DFT results

[DFT (PBEsol)] anatase-type ZrO2, -1% strain applied along the [001] axis: volume = 14 Å³ per atom; vs measured: unstrained ZrO2 (P21/c): volume 11.74 Å³/atom (diffraction)
[PET-MAD-S 1.6 (machine-learned potential)] In3Al3PAs5 in #8: volume = 25 Å³ per atom
[SCAN] Ga2AlAs3 in #8 (remark: doubtful: it includes the strain energy of another functional's geometry): formation energy = -0.4 eV per atom
[GW (G0W0@PBE)] tetragonal PbTiO3, +2.4% strain applied along the [110] axis: calculated band gap = 3.3 eV
[DFT (PBE)] ScHfCr4 in P-3m1: magnetic moment = 0.0 μB per atom
[HSE06@PBE] GaAlN2 in P3m1, +1.5% uniaxial strain along [1-100], other dimensions held: calculated band gap = 4.1 eV
[PBE+D3(BJ)] Sb2Se3 in #62, (100) in-plane biaxial strain of +2% (remark: doubtful): electron effective mass = 0.30 electron masses; vs measured: unstrained Sb2Se3 (Pnma): electron mass 2.2 m_e
[PET-OMat-S (machine-learned potential)] ordered Mg0.5Zn0.5O in #156, -0.8% strain applied along the [0001] axis: volume = 12 Å³ per atom